Simulation summary

| Compound | Symmetry | System | measured | Theory | Remark | Result |
|---|---|---|---|---|---|---|
| CdSnS3 | Pnma | - | - | HISS | - | calculated bandgap 1.09 eV |
| Au4In7Sb | P-43m | - | - | GGA-PBEsol | doubtful | electronic DOS in a window of about ±0.4 eV centered on the Fermi energy 0.301 states/eV per atom |
| ZrSiO4 | I41/amd, no. 141 | - | bulk modulus = 224.9 GPa (zircon, single crystal, 300 K, single-crystal X-ray diffraction in diamond-anvil cell) | PET-OMAD-S (machine-learned potential) | - | compression modulus 212 GPa |
| Sn3SiGe4 | Cm, no. 8 | uniaxial [001] strain of +3% | - | GGA-PBEsol | - | V/N 27.2 Å^3/atom |
| Zn2Hg2SeTe3 | P3m1, no. 156 | -2.4% equibiaxial strain in (10-10), other strain components zero | - | Stillinger-Weber (force field) | - | wavenumber of the lowest-lying optical phonon at the Brillouin zone centre (negative if imaginary) 33.09 cm^-1 |
| ZnY2F8 | C2/m | - | - | r2SCAN+D3(BJ) | - | enthalpy of formation -3.94 eV atom⁻¹ |
| Ti2N | R-3m | on the lattice of Mo2N | - | DFT-LDA | - | electronic DOS in a window of about ±0.2 eV centered on the Fermi energy 0.895 states/eV per atom; mean carrier speed at the Fermi energy 2.709 10⁵ m/s |
| intermetallic Nb2Cr3Co | R-3m, no. 166 | - | - | r²SCAN | without LO-TO splitting | ω_max(Γ) 361 cm^-1 |
| intermetallic WMnNiAl | F-43m, no. 216 | [001], [110] shear strain component = +1.5% | - | HSE | - | calculated bandgap 0.00 eV |
| BaNb2O6 (barium niobium oxide) | P4/mmm, no. 123 | - | - | HSE | doubtful | electron band mass 0.42 m0 |
| Y3CuIn2Al3 | P-62m | - | - | GGA-PBEsol | without LO-TO splitting | ω_max(Γ) 297 cm^-1 |
| Na2LiAs (sodium lithium arsenide) | P63/mmc, no. 194 | - | - | HSEsol | - | calculated minimum direct band gap 1.078 eV |
| Cd3ZnO4 | R3m | - | - | DFT-LDA | doubtful: it includes the strain energy of another functional's geometry | enthalpy of formation -1.28 eV atom⁻¹ |
| In3GaSeS3 | Pm | -3% biaxial strain in the (001) plane | - | PET-OMat-S (machine-learned potential) | - | V/N 25.9 Å^3/atom |
| Pb4Zr3O10 | I4/mmm | - | - | r²SCAN | without LO-TO splitting | ω_max(Γ) 734 cm^-1 |
| ZnSnF6 (zinc tin fluoride) | R-3, no. 148 | - | volume = 13.55 Å³/atom (diffraction) | GGA-PBEsol | - | V/N 13.7 Å^3/atom |
| Al2S2Te | I41md, no. 109 | - | - | PET-OMAD-S (machine-learned potential) | - | V/N 24.9 Å^3/atom |
| MgZn3S3Te | P3m1, no. 156 | - | - | GGA-PBEsol | without LO-TO splitting | ω_max(Γ) 385 cm^-1 |
| TaMoN (tantalum molybdenum nitride) | P4/nmm, no. 129 | - | - | GGA-PBEsol | - | electronic DOS in a window of about ±0.2 eV centered on the Fermi energy 0.251 states/eV per atom; Drude plasma energy ħω_p averaged over directions 5.675 eV; ab-plane unscreened plasma frequency 6.758 eV; Drude plasma energy ħω_p along the c axis 2.300 eV; (ρλ)_avg over directions 12.71 10⁻¹⁶ Ω m²; ρλ figure of merit for basal-plane transport 9.028 10⁻¹⁶ Ω m² |
| intermetallic Au2Ag3 | R-3m, no. 166 | - | - | r2SCAN+rVV10 | - | electronic DOS in a window of about ±0.2 eV centered on the Fermi energy 0.252 states/eV per atom |
| GaAl3BP5 | R3m, no. 160 | using the GaAl3BAs5 cell parameters | - | SevenNet-l3i5 (machine-learned potential) | - | wavenumber of the lowest-lying optical phonon at the Brillouin zone centre (negative if imaginary) 63.67 cm^-1 |
| Hf6VMoSi4 | C2/m | - | - | GGA-PBEsol | - | isotropic aggregate VS 2.380 km s⁻¹; Debye temperature from elastic constants 309.2 K |
| Mg4ZnO5 (magnesium zinc oxide) | Immm, no. 71 | - | - | r²SCAN | - | mean κ_lat (T = 300 K) 21.05 W m-1 K-1; average lattice thermal conductivity of the isotopically pure crystal at 300 K 21.91 W m-1 K-1 |
| MoTaC2 (molybdenum tantalum carbide) | P63/mmc, no. 194 | - | - | GGA-PBEsol | - | wavenumber of the lowest-lying optical phonon at the Brillouin zone centre (negative if imaginary) 96.43 cm^-1; phonon-limited basal-plane resistivity at 300 K 24.14 uOhm cm; c-axis electron-phonon resistivity at 300 K 55.73 uOhm cm; dimensionless electron–phonon coupling λel-ph 0.646; electron mean free path at 300 K 3.569 nm |
| Zr2InN | P63/mmc | -0.75% uniaxial strain along [0001] | - | r²SCAN | - | electronic DOS in a window of about ±0.2 eV centered on the Fermi energy 0.405 states/eV per atom; E(ε) − E(0) 0.520 meV per atom; uniaxial stress (tension positive) -1.331 GPa |
| SrCaF4 | I41/amd | - | - | r2SCAN+rVV10+SOC | - | calculated minimum direct band gap 7.678 eV |
| half-Heusler TiIrAs | F-43m, no. 216 | +0.5% biaxial strain parallel to (001) | - | PET-OMAD-S+D3(BJ) (machine-learned potential) | - | E(ε) − E(0) 0.433 meV per atom; average in-plane stress (tensile positive) 0.830 GPa |
| Mg2Cd2Zn2SeS5 | P1, no. 1 | - | - | SevenNet-l3i5 (machine-learned potential) | - | isotropic aggregate VS 2.212 km s⁻¹; Debye temperature from elastic constants 258.1 K |
| Sc2SiGeS6 | R3, no. 146 | - | - | MACE-MPA-0+D3(BJ) (machine-learned potential) | without LO-TO splitting | ω_max(Γ) 501 cm^-1 |
| CuAl4InO8 | R3m | - | - | r²SCAN | - | electron band mass 0.40 m0 |
| TaIrNiZn | I-4m2 | - | - | PBEsol+DMFT | - | calculated bandgap 0.00 eV |
| BaCaGe4O10 | P1 | - | - | mBJ | - | calculated minimum direct band gap 4.314 eV |